{"compound": "trigonal Al2InPAs2", "space_group": "#156", "system": "[0001] axis strained uniaxially by +1%", "method": "r2SCAN meta-GGA", "volume [Å³ per atom]": 23.9}
{"compound": "MgCd3Se4", "space_group": "P-43m", "method": "PET-OMAD-S (machine-learned potential)", "shear modulus (Hill average) [GPa]": 14.01, "Young's modulus (Hill average) [GPa]": 38.37, "highest zone-centre vibration of the computed cell [cm⁻¹]": 269.8, "energy of mixing from MgSe and CdSe in the F-43m structure [meV/atom]": 1.870, "Poisson's ratio (Hill average)": 0.370, "longitudinal speed of sound in a polycrystal [km/s]": 3.649}
{"compound": "cubic Sc2CaO4", "space_group": "#227", "method": "DFT (PBEsol)", "hole mass (harmonic mean over directions) [m_e]": 1.516, "shear modulus (Hill average) [GPa]": 50.77, "Young's modulus (Hill average) [GPa]": 136.3, "elastic constant C11 [GPa]": 181.6, "elastic constant C12 [GPa]": 124.8}
{"compound": "CN", "space_group": "Pnnm", "method": "DFT (PBEsol)", "remark": "without LO-TO splitting", "highest zone-center phonon [cm⁻¹]": 1328, "measured": "CN (Pbca): highest zone-centre phonon = 2340 cm⁻¹ (20 K, Raman spectroscopy)"}
{"compound": "orthorhombic ordered GaP0.2As0.4Sb0.4", "space_group": "#44", "method": "r2SCAN meta-GGA", "remark": "without LO-TO splitting", "highest zone-center phonon [cm⁻¹]": 336}
{"compound": "monoclinic Al2Si2O7", "space_group": "#12", "method": "DFT (PBEsol)", "electron effective mass [electron masses]": 0.41}
{"compound": "monoclinic Ca4Sr2TeSe5", "space_group": "#5", "method": "MS0", "volume [Å³ per atom]": 29.3}
{"compound": "fluorite-type Al2Cu", "method": "DFT-LDA", "theoretical band gap [eV]": 0.00, "measured": "Al2Cu (Al2Cu type, I4/mcm): band gap = 0 eV (a metal, no gap)"}
{"compound": "tetragonal Ru3TiC2N2", "space_group": "#139", "method": "PET-MAD-S 1.6 (machine-learned potential)", "lowest optical phonon at the zone centre (negative if imaginary) [cm⁻¹]": -278.3}
{"compound": "rhombohedral BiSrBaAsO6", "space_group": "#146", "method": "WC", "theoretical band gap [eV]": 1.82}
{"compound": "tetragonal La2YMgO", "space_group": "#123", "method": "DFT (PBEsol)", "resistivity times mean free path, ρλ (in the basal plane) [10⁻¹⁶ Ω m²]": 11.69, "resistivity times mean free path, ρλ (along c) [10⁻¹⁶ Ω m²]": 13.77, "Poisson's ratio (Hill average)": 0.264, "longitudinal speed of sound in a polycrystal [km/s]": 4.493, "transverse speed of sound in a polycrystal [km/s]": 2.545, "elastic Debye temperature [K]": 290.3}
{"compound": "ScAu4", "space_group": "I4/m", "method": "WC", "density of states within about 0.4 eV of the Fermi level [states/eV per atom]": 0.263}
{"compound": "orthorhombic ordered Cd0.2Zn0.8S0.6Te0.4", "space_group": "#44", "method": "DFT (PBEsol)", "remark": "doubtful", "static dielectric constant": 10.9}
{"compound": "orthorhombic VO2At", "space_group": "#63", "method": "PBEsol+SOC", "largest spin moment on one atom [μB]": 1.005, "largest orbital moment on one atom, in size [μB]": 0.024}
{"compound": "tetragonal Zr3Mg", "space_group": "#139", "system": "biaxially strained by -1.5% in the (001) plane", "method": "r²SCAN+D3(BJ)", "volume [Å³ per atom]": 21.7}
{"compound": "half-Heusler BiPdSc", "method": "r2SCAN meta-GGA", "remark": "without LO-TO splitting", "highest zone-center phonon [cm⁻¹]": 193}